Computed values

With DFT (PBE), we obtain for PbHgAsBr (space group R3m) a theoretical smallest direct gap of 1.167 eV.
Calculations on ferroelectric lithium niobate (under biaxial strain of -1.2% in the (11-20) plane) with DFT (PBE) yield a theoretical smallest direct gap of 3.529 eV. Experimentally, unstrained LiNbO3 (R3c) has a smallest direct gap of 4.12 eV (optical absorption).
Calculations on Ge2N2O (space group Cmc21) with HSE06@PBE yield a theoretical smallest direct gap of 4.122 eV.
With DFT (PBEsol), we obtain for MgTaNbO6 (space group P-421m) (under biaxial strain of -3.6% in the (001) plane) a theoretical smallest direct gap of 2.766 eV.
Calculations on Sc2InN3 (space group P-3m1) (+2.4% equibiaxial strain in (0001), other strain components zero) with DFT (PBEsol) yield a theoretical smallest direct gap of 2.141 eV.
Calculations on potassium niobate (space group Pm-3m) with DFT (r2SCAN) yield a theoretical smallest direct gap of 2.658 eV.
Calculations on t-hafnium oxide (uniaxial strain ε = +1% along [001]) with HSE06@PBE yield a theoretical smallest direct gap of 6.556 eV. Experimentally, unstrained HfO2 (phase not stated) has a smallest direct gap of 5.9 eV.
Calculations on scheelite-type bismuth arsenate with DFT (r2SCAN) yield a theoretical smallest direct gap of 3.514 eV.
Calculations on Al4AsP3 (space group P-43m) with rSCAN yield a theoretical smallest direct gap of 1.628 eV.
With HSE06@PBE, we obtain for Zr3Sn3N8 (space group R-3m) a theoretical smallest direct gap of 2.820 eV.
With DFT (r2SCAN), we obtain for a 2D sheet of HfZrSiGeTe8 (uniaxial strain of +2% parallel to the shortest primitive vector) a theoretical smallest direct gap of 1.045 eV.
With hybrid DFT (HSE06), we obtain for a sheet of MgO a theoretical smallest direct gap of 4.898 eV.
Calculations on Li6SnWS8 (space group P-42m) with hybrid DFT (HSE06) (remark: doubtful: the step to a band edge, which was taken from another method's bands, may not hold here) yield a theoretical smallest direct gap of 0.814 eV.
Calculations on zinc-blende aluminum phosphide (space group F-43m) (under biaxial strain of +2.4% in the (110) plane) with GW (G0W0 from PBE) yield a theoretical smallest direct gap of 3.445 eV. Measurements on unstrained AlP (F-43m) find a smallest direct gap of 3.6 eV (298 K, at zone centre).
Calculations on YLuAl2O6 (space group P-3m1) (uniaxial strain ε = +2.4% along [0001]) with HSE06@PBE yield a theoretical smallest direct gap of 5.757 eV.
With HSE06@PBE, we obtain for Al8Se5S3 (space group Pm) a theoretical smallest direct gap of 1.891 eV.